SnRh5 [Cmmm] was studied in mBEEF, where its volume per atom equals 14.4 Å3/atom. CuSrBaO2Se [I4/mmm] was studied in r2SCAN+rVV10, where its volume per atom equals 18.7 Å3/atom. RuMoP [P-62m] was studied in DFT-r2SCAN, where its volume per atom equals 13.5 Å3/atom. Within EAM (force field), AuTiZr [I4mm] (remark: doubtful: it relaxed to a cell whose proportions differ from the given one's by over 8%) is found to have a volume per atom of 20.1 Å3/atom. Within DFT-PBEsol, ScYRb2S4 [P-3m1] is found to have a volume per atom of 24.9 Å3/atom. Ag3O [P-31m] was studied in MACE-MPA-0 (machine-learned potential), where its volume per atom equals 15.8 Å3/atom. In experiments on it, the volume is 15.16 Å³/atom (diffraction). Within DFT-PBEsol, Cd3SeTe2 [P-4m2] is found to have a volume per atom of 32.1 Å3/atom. Within WC, L12 CuAu3 is found to have a volume per atom of 16.1 Å3/atom. As measured, it has a volume of 17.07 Å³/atom (diffraction). Within DFT-r2SCAN, RbPtO6I [P312] (-1.6% biaxial strain in the (11-20) plane) is found to have a volume per atom of 16.2 Å3/atom. MgHfPtZn [F-43m] was studied in DFT-PBEsol, where its volume per atom equals 16.6 Å3/atom. ZnCuPtTa [F-43m] was studied in DFT-PBEsol, where its volume per atom equals 14.5 Å3/atom. Within PET-OMAD-S (machine-learned potential), MgCaSi3 [Pmn2_1] is found to have a volume per atom of 22.2 Å3/atom. Within DFT-PBEsol, MgCrO4 [Cmcm] is found to have a volume per atom of 12.1 Å3/atom. In the lab, MgCrO4 (Cmcm) shows a volume of 11.78 Å³/atom (diffraction). InNa2CsCl6 [R3] was studied in DFT-r2SCAN, where its volume per atom equals 28.7 Å3/atom. Ba2H2O2ClBr [P3m1] was studied in DFT-HSE06, where its volume per atom equals 23.1 Å3/atom. Within r2SCAN+D3(BJ), SiP [R3m] (uniaxial strain ∥ [1-100]: +1%) is found to have a volume per atom of 20.4 Å3/atom. As measured, unstrained SiP (Cmc21) has a volume of 20.64 Å³/atom (293 K, diffraction). In3Al2P3As2 [Imm2] (+1% biaxial strain in the (001) plane) was studied in PET-MAD-S 1.6 (machine-learned potential), where its volume per atom equals 24.8 Å3/atom. Within MS1, Ca2OS [R-3m] is found to have a volume per atom of 18.6 Å3/atom. MoMgSrRaO6 [F-43m] was studied in PET-MAD-S 1.6 (machine-learned potential), where its volume per atom equals 13.0 Å3/atom. LaYSnSe [R3m] was studied in DFT-PBEsol, where its volume per atom equals 28.3 Å3/atom. KTe [Pbam] (biaxially strained by -0.8% in the (001) plane) was studied in DFT-r2SCAN, where its volume per atom equals 35.6 Å3/atom. In the lab, unstrained KTe (P63/mmc) shows a volume of 42.70 Å³/atom (diffraction). Within PET-OMat-S (machine-learned potential), SnGa4Sb2Te [I-42m] (at 8 GPa) is found to have a volume per atom of 26.6 Å3/atom. Within mBEEF, ScLaP2 [P4/mmm] is found to have a volume per atom of 23.7 Å3/atom. Au2BrI [P-42_1m] (uniaxial strain ∥ [110]: -0.5%) was studied in HSE06+D3(BJ), where its volume per atom equals 28.9 Å3/atom. Pt2CuZn [Fm-3m] was studied in r2SCAN+D3(BJ)-ATM, where its volume per atom equals 13.6 Å3/atom. MoVTiTe6 [Cm] was studied in rVV10, where its volume per atom equals 26.9 Å3/atom. CdZnBa2 [P4/mmm] was studied in DFT-PBEsol, where its volume per atom equals 33.9 Å3/atom. Within optPBE-vdW, Ir2ZrSSe5 [Cm] (at 4.5 GPa) is found to have a volume per atom of 20.3 Å3/atom. ZnBaO2 [P3_121] was studied in DFT-r2SCAN, where its volume per atom equals 16.8 Å3/atom. Experimentally, it has a volume of 16.84 Å³/atom (diffraction). Within DFT-PBEsol, Zn2BeS3 [Imm2] (at 3 GPa) is found to have a volume per atom of 16.8 Å3/atom. Within r2SCAN+rVV10, InHf2N [P6_3/mmc] is found to have a volume per atom of 16.6 Å3/atom. NiCoNbSi2 [I-4m2] was studied in HSE12 (remark: doubtful), where its volume per atom equals 12.9 Å3/atom.